Computed values

## open-framework elemental silicon (Si24) [Cmcm], +1.6% uniaxial deformation along [010], cell otherwise fixed
DFT-LDA results
calculated minimum direct energy gap: 0.515 eV
experimental value: unstrained Si (Cmcm): smallest direct gap = 1.51 eV (single crystal, optical absorption)

## Bi2O2Te (bismuth oxytelluride) [I4/mmm], +1% uniaxial deformation along [001]
hybrid DFT (HSE06) results
calculated minimum direct energy gap: 1.736 eV
strain energy: 0.589 meV/atom
axial stress under uniaxial loading (tensile positive): 0.895 GPa

## InB3N4 [Cm]
GW (G₀W₀@r²SCAN) results
calculated minimum direct energy gap: 1.717 eV

## MgGeN2 (magnesium germanium nitride) [Cm]
DFT-LDA results
calculated minimum direct energy gap: 1.513 eV
experimental value: MgGeN2 (Pna21): band gap = 4.28 eV (film, optical transmittance)

## AlSiS [R-3m]
HSEsol results
calculated minimum direct energy gap: 2.087 eV

## ZnMg5O6 [P-6m2], biaxial ε∥ = +2%, (11-20) plane
DD-r²SCANH results
calculated minimum direct energy gap: 5.989 eV

## AlBP2 [R3m]
PBE0 results
calculated minimum direct energy gap: 3.122 eV

## YScIn2N4 [C2/m], -2.4% biaxial strain in the (001) plane
DD-PBE0 results
calculated minimum direct energy gap: 2.910 eV

## ZnLi4As2 [R-3m]
DFT (PBEsol) results
calculated minimum direct energy gap: 1.419 eV

## Zn5MgO6 [P-3m1]
hybrid DFT (HSE06) results
calculated minimum direct energy gap: 3.143 eV

## LiNaSe [R-3m]
DFT (r2SCAN) results
calculated minimum direct energy gap: 3.363 eV

## Cs2NaAlF6 [Fm-3m]
GAM results
calculated minimum direct energy gap: 6.685 eV

## PbHgSe2 [P-4m2], biaxial ε∥ = +3%, (110) plane
M11 results
calculated minimum direct energy gap: 5.058 eV

## ordered AgAlSe1.5Te0.5 [C2]
optB86b-vdW results
calculated minimum direct energy gap: 1.119 eV

## ordered Ge0.375Si0.625 [P-4m2]
GFN1-xTB (tight binding) results
calculated minimum direct energy gap: 0.363 eV

## SrC2N2Se2 [C2/c], on the lattice of CaC2N2Se2
hybrid DFT (HSE06) results
calculated minimum direct energy gap: 4.315 eV